DFT results

| compound | symmetry | lab value | method | μ_spin(Ce) [μB] |
|---|---|---|---|---|
| CeNi2Al3 | P6/mmm | - | optB86b-vdW | 0.00 |
| tetragonal CeC₂ | I4/mmm, no. 139 | ordered moment = 1.74 μB (for Ce, 5 K, neutron powder diffraction) | r²SCAN | 0.73 |
| monoclinic NaCeP₂Se₆ | P2₁/c, no. 14 | - | RPBE | 1.00 |
| tetragonal CeRhIn₅ | P4/mmm, no. 123 | ordered moment = 0.8 μB (tetragonal, for Ce) | vdW-DF2 | 1.03 |
| filled skutterudite CeFe₄P₁₂ | - | - | HSE06+D3 | 0.73 |
| filled skutterudite CeRu₄P₁₂ | - | - | OFR2 | 0.00 |
| A-type Ce₂O₃ | - | - | optB86b-vdW | 0.81 |
| orthorhombic CeRhAs | Pnma, no. 62 | - | optB86b-vdW | 0.00 |